## BaSrMg₆Ag₄ in Pmma, no. 51, 2 + 2 superlattice
DFT-r2SCAN results
average bond length from Ba to its 18 closest atoms: 3.757 Å

## Ta₄MoWFe₂ in P4/mmm, no. 123, 1 + 1 superlattice
DFT-PBEsol results
B0: 243 GPa

## A15 niobium-germanium in Pm3̄n, no. 223
DFT-r2SCAN results
mean atomic volume: 17 Å³/atom
experiment: volume 17.25 Å³/atom (diffraction)

## ordered Ta₀.₅Nb₀.₅Pd in Pmma, no. 51, 1 + 1 superlattice
DFT-PBEsol results
mean atomic volume: 16 Å³/atom

## SrNiPdGaSi in Pma2, no. 28, 2 + 2 superlattice
MS-B86bl results
electronic density of states near the Fermi level (within about 0.4 eV): 0.589 states/eV per atom

## La₂Rh₂B₂CN in P4mm, no. 99, 1 + 1 superlattice
rev-vdW-DF2 results
ΔHf: -0.9 eV atom⁻¹

## chalcopyrite CuAlSe2 in I-42d
r2SCAN+D3(BJ) results
directional harmonic mean hole mass ⟨1/mh*⟩⁻¹: 0.491 m₀

## Ti₂ON in P4/mmm, no. 123
DFT-HSE06 results
remark: doubtful: it includes the strain energy of another functional's geometry
ΔHf: -2.1 eV atom⁻¹

## TiVB₂ in Pmc2₁, no. 26, 2 + 2 superlattice
PET-MAD-S 1.6 (machine-learned potential) results
B0: 196 GPa

## Pt2InGaSi2 in P-4m2, 1 + 1 superlattice
DFT (LDA) results
electronic density of states near the Fermi level (within about 0.4 eV): 0.330 states/eV per atom

## PbAt₂, sheet, two layers, turned 180°, At over At
r2SCAN+rVV10 results
lattice parameter a: 4.597 Å
mean nearest-neighbour distance: 3.311 Å
thickness between the outermost atoms: 12.07 Å
interlayer separation d (center to center): 8.105 Å

## V2Ru3Ir3 in R-3m, 1 + 1 superlattice
DFT-PBEsol results
mean atomic volume: 13 Å³/atom

## Co₃Pt in I4/mmm, no. 139
DFT-PBEsol results
single-crystal elastic constant C11: 321.1 GPa
single-crystal elastic constant C12: 206.3 GPa
single-crystal elastic constant C13: 194.6 GPa
single-crystal elastic constant C33: 345.6 GPa
single-crystal elastic constant C44: 149.2 GPa
Poisson's ratio from the Hill-averaged bulk and shear moduli: 0.305

## ordered NdCd₀.₅Hg₀.₅ in P4/mmm, no. 123, 1 + 1 superlattice
DFT-PBEsol results
ΔHf: -0.4 eV atom⁻¹

## TiGaRuIr in R3̄m, no. 166, 4 + 4 superlattice
DFT-PBEsol results
calculated electronic band gap: 0.0 eV

## AlGaSnBi₂ in P4/nmm, no. 129, 1 + 1 superlattice
DFT-r2SCAN results
remark: doubtful: this method may have relaxed the cell to another structure than the given one
R at 589 nm: 60.18 %
optical constant n at 589 nm: 3.396
Im(ñ) at 589 nm: 3.845
optical constant n at 193 nm: 0.437
Im(ñ) at 193 nm: 2.087

## Zr₂TaBi in P4/mmm, no. 123
DFT-PBEsol results
mean atomic volume: 21 Å³/atom

## Ti₄CrMoCo₂ in P4/mmm, no. 123, 1 + 1 superlattice
DFT (LDA) results
net magnetic moment μ: 0.0 μB per atom

## W₂C₃ in Cmcm, no. 63
DFT-HSE06 results
calculated electronic band gap: 0.0 eV

## Ta₂NiIrP₂ in Pmn2₁, no. 31, 2 + 2 superlattice
MACE-MPA-0 (machine-learned potential) results
Debye temperature (elastic): 315.7 K

## HfZrTiAlN in Pmma, no. 51, 2 + 2 superlattice
DFT-HSE06 results
calculated electronic band gap: 0.0 eV

## L12 TiPt₃ in Pm3̄m, no. 221
DFT-HSE06 results
ΔHf: -1.0 eV atom⁻¹

## ordered ZnSe₀.₅S₀.₅ in P4̄m2, no. 115, 4 + 4 superlattice
PET-OMat-S (machine-learned potential) results
mean atomic volume: 22 Å³/atom

## Ba₂AlGaSn₂H₂ in P3m1, no. 156, 1 + 1 superlattice
DFT-r2SCAN results
CBM effective mass: 0.08 m₀